Calculations on In2AlP3 [No. 156] with HSE06@PBE yield a calculated E_g^dir of 1.974 eV.

With GGA-PBE, we obtain for GaAl3O6 [R-3] (+2% biaxial strain in the (0001) plane, other dimensions held) a calculated E_g^dir of 4.063 eV. Experimentally, GaAl3O6 (alloy, R-3c) has a band gap of 7.88 eV (film, XPS energy-loss onset).

With r2SCAN meta-GGA, we obtain for rutile-type ZrO2 [P42/mnm] (+1% biaxial strain in the (001) plane) a calculated E_g^dir of 4.179 eV. Measurements on unstrained ZrO2 (monoclinic, P21/c) find a smallest direct gap of 5.3 eV (electron energy loss spectroscopy).

Calculations on Mo2S2SeTe [No. 156] ((0001) plane strained biaxially by +1.2%) with HSE06 hybrid DFT yield a calculated E_g^dir of 0.517 eV.

Calculations on InScAl2N4 [P-42m] (on the lattice of InGaAl2N4) with HSE06 hybrid DFT yield a calculated E_g^dir of 4.194 eV.

With GGA-PBE, we obtain for CsKAgLaCl6 [No. 216] a calculated E_g^dir of 3.623 eV.

Calculations on CsCl-type RbBr [Pm-3m] with GW (G0W0@LDA) yield a calculated E_g^dir of 6.502 eV. When RbBr (rocksalt, Fm-3m) is measured, the band gap is 7.4 eV.

With GGA-PBE, we obtain for spinel cadmium gallium oxide (+2% uniaxial strain parallel to [110]) a calculated E_g^dir of 1.590 eV. In experiments on unstrained CdGa2O4 (Fd-3m), the band gap is 3.5 eV (powder, diffuse reflectance).

Calculations on HfS3 [P21/m] (+3% biaxial strain in the (001) plane) with GW (G0W0@PBE) yield a calculated E_g^dir of 2.069 eV. Measurements on HfS3 (monoclinic ZrSe3-type, P21/m) find a smallest direct gap of 2.3 eV (nanostructure, UV-vis-NIR absorption).

With HSE06@PBE, we obtain for InGaAlP3 [No. 156] a calculated E_g^dir of 1.945 eV.

With DFT-LDA, we obtain for CuSbBr4 [No. 10] (pressurized to 1 GPa) a calculated E_g^dir of 0.885 eV.

Calculations on Zn4GeSiO8 [No. 82] (-1% uniaxial strain parallel to [110]) with r2SCAN meta-GGA yield a calculated E_g^dir of 3.092 eV.

With HSE06@PBE, we obtain for spinel-type lithium orthomolybdate a calculated E_g^dir of 5.824 eV.

With GW (G0W0@LDA), we obtain for GaBP2 [No. 115] a calculated E_g^dir of 1.567 eV.

With HSE06 hybrid DFT, we obtain for manganite (HMnO2) a calculated E_g^dir of 3.336 eV and a maximum local spin moment of 3.763 Bohr magnetons.

Calculations on Sn2GeSiO6 [R3] with LAK yield a calculated E_g^dir of 3.305 eV.

With GW (G0W0@PBE), we obtain for Ga3AlN4 [No. 6] ((001) plane strained biaxially by -3%) a calculated E_g^dir of 3.704 eV. Experiment gives Ga3AlN4 (alloy, P63mc) a band gap of 3.95 eV (film, 106 nm, 300 K, spectroscopic ellipsometry).

With GGA-PBE, we obtain for In2AlP2Sb [No. 44] a calculated E_g^dir of 0.358 eV.

With HSE06 hybrid DFT, we obtain for K4GaTaCl12 [R-3m] a calculated E_g^dir of 2.585 eV.

Calculations on Sn3ZnO4 [No. 160] with r²SCAN+rVV10 yield a calculated E_g^dir of 1.671 eV.

Calculations on BaZrSi3O9 [P-6c2] with GGA-PBE yield a calculated E_g^dir of 4.782 eV.

With GGA-PBE, we obtain for NaLiNb2O6 [No. 146] a calculated E_g^dir of 3.211 eV.

Calculations on wurtzite aluminium arsenide with SCAN yield a calculated E_g^dir of 2.240 eV. Experiment gives AlAs (F-43m) a smallest direct gap of 2.9 eV (300 K).

With optB88-vdW, we obtain for CdZnAl4O8 [No. 216] (pressurized to 20 GPa) a calculated E_g^dir of 3.813 eV.